DFT results

[DFT-HSE06] SbAsS3 (space group Pnma): computed band gap = 1.90 eV [experiment: SbAsS3 (amorphous): optical gap = 1.87 eV (film, 298 K, indirect allowed Tauc fit, after 532 nm laser illumination, optical transmission)]
[DFT-r2SCAN] CrZn15Ge16P32 (space group I-4): computed band gap = 0.29 eV
[DFT-HSE06] LaAsOS2 (space group P21/c): computed band gap = 2.43 eV
[r2SCAN0] Mg31CrO32 (space group P4/mmm): computed band gap = 4.25 eV
[GW (G₀W₀@r2SCAN)] Mo2TeSe3 (space group P3m1), start: r²SCAN: computed band gap = 1.05 eV [experiment: Mo2TeSe3 (alloy, P63/mmc): optical gap = 1.42 eV (1 layer, photoluminescence peak)]
[DFT-r2SCAN] Hf7Te (space group Fm-3m): computed band gap = 0.00 eV
[DFT-HSE06] GaAlAsP (space group Pmm2): computed band gap = 1.89 eV
[DFT-HSE06] BaPbO2 (space group C2/c): computed band gap = 2.65 eV
[HSE06+D3] CsTaB2O6 (space group Pmn21): computed band gap = 5.04 eV
[DFT-HSE06] LiNbO3-type FeScO3: computed band gap = 4.00 eV
[DFT-HSE06] AgFe8Ga7Te8O48 (space group P312): computed band gap = 2.43 eV
[DFT-r2SCAN] CaCuSF (space group P4/nmm): computed band gap = 2.10 eV
[DFT-r2SCAN] Mo2NiP (space group I-42m): computed band gap = 0.00 eV
[DFT-r2SCAN] CaFe4B4 (space group P4_2/n): computed band gap = 0.00 eV
[DFT-HSE06] CsAs3O8 (space group C2/c): computed band gap = 4.65 eV
[DFT-r2SCAN] HfNb3 (space group Immm): computed band gap = 0.00 eV
[r2SCAN+rVV10] PbLa2Se4 (space group I-42d): computed band gap = 2.14 eV [experiment: PbLa2Se4 (I-43d): band gap = 1.26 eV (p-type)]
[DFT-HSE06] AgTi2(PO4)3 (space group R-3c): computed band gap = 3.72 eV
[r2SCANh] Y8ZnSc18N27 (space group P3m1): computed band gap = 0.00 eV
[DFT-r2SCAN] Ca8Y7Bi8GaSe32 (space group Cm): computed band gap = 1.36 eV
[DFT-r2SCAN] La4ON3 (space group Cmmm): computed band gap = 0.00 eV
[DFT-HSE06] Li2Gd2Sb2Se9 (space group Pbam): computed band gap = 0.84 eV
[DFT-r2SCAN] Rh2GeAs (space group Pmc21): computed band gap = 0.00 eV
[DFT-HSE06] Bi8OsSb3S16Br4 (space group C2/m): computed band gap = 0.52 eV
[DFT-r2SCAN] ScIn (space group I4_1/amd): computed band gap = 0.00 eV
[DD-RSH-CAM with spin-orbit coupling] Ba2Sc2O5 (space group Pbam): computed band gap = 5.43 eV
[DFT-r2SCAN] Pr3CdN (space group Pm-3m) (remark: 4f levels left out): computed band gap = 0.00 eV
[DFT-HSE06] Y3AgS (space group Pnma): computed band gap = 0.00 eV
[DFT-r2SCAN] Ba2Rh3 (space group Cmce): computed band gap = 0.00 eV
[DFT-r2SCAN] rock-salt TiB (space group Fm-3m), non-spin-polarized: computed band gap = 0.00 eV [experiment: TiB (Pnma): band gap = 0 eV (a metal, no gap)]
[DFT-r2SCAN] Cd5TeS4 (space group I-4m2): computed band gap = 0.91 eV [experiment: CdS0.8Te0.2 (alloy): optical gap = 2.0 eV (film, direct allowed transition, Tauc plot)]
[DFT-r2SCAN] In2SiTe6 (space group C2/c): computed band gap = 1.00 eV